Simulation summary

According to PBEsol, rhombohedral BeZnSe2 in R3m has an elastic stiffness c33 of 145.8 GPa, an elastic stiffness c44 of 33.56 GPa, a Poisson's ratio (Voigt–Reuss–Hill average) of 0.277, a vL (polycrystal) of 4.957 km s⁻¹, a transverse wave speed cT in a polycrystalline solid of 2.752 km s⁻¹ and an elastic Debye temperature θD of 338.6 K.
At the r2SCAN level, WZrTi2N2 in Amm2 (on the lattice of HfZrTi2N2) shows a mean nearest-neighbour distance of 2.118 Å and an average distance from the W site to its 3 nearest neighbors of 2.166 Å.
According to PBE, tetragonal Ge2SiC in P-4m2 ((001) in-plane biaxial strain of +3%) has a calculated band gap Eg of 0.00 eV.
At the PBE level, rocksalt LaSe shows an elastic stiffness c44 of 17.70 GPa, a Poisson's ratio (Voigt–Reuss–Hill average) of 0.300, a vL (polycrystal) of 4.335 km s⁻¹, a transverse wave speed cT in a polycrystalline solid of 2.318 km s⁻¹ and an elastic Debye temperature θD of 251.4 K. In the lab, it shows a Debye temperature of 231 K (calorimetric, low-temperature specific heat).
At the PBEsol level, cubic YNiSb in F-43m ((001) in-plane biaxial strain of +1.2%) shows a calculated Eg (direct) of 1.197 eV.
At the GW (G0W0 from LDA) level, rock-salt LiCl in Fm-3m shows a calculated Eg (direct) of 9.206 eV. Experimentally, it has a band gap of 9.4 eV (rock salt, mostly low-temperature values).
At the PBEsol level, tetragonal LaRh2Si2 in I4/mmm shows a D_calc of 7.769 g cm⁻³, a mean nearest-neighbour distance of 2.554 Å, a cell length a of 4.092 Å, a lattice parameter c of 10.23 Å and an average distance from the Rh site to its 4 nearest neighbors of 2.399 Å.
According to LDA, ScNi in Pm-3m (at 4 GPa) has an average volume per atom of 14.2 Å³/atom. Experiment gives ScNi (Pm-3m) at ambient pressure a volume of 15.94 Å³/atom (diffraction).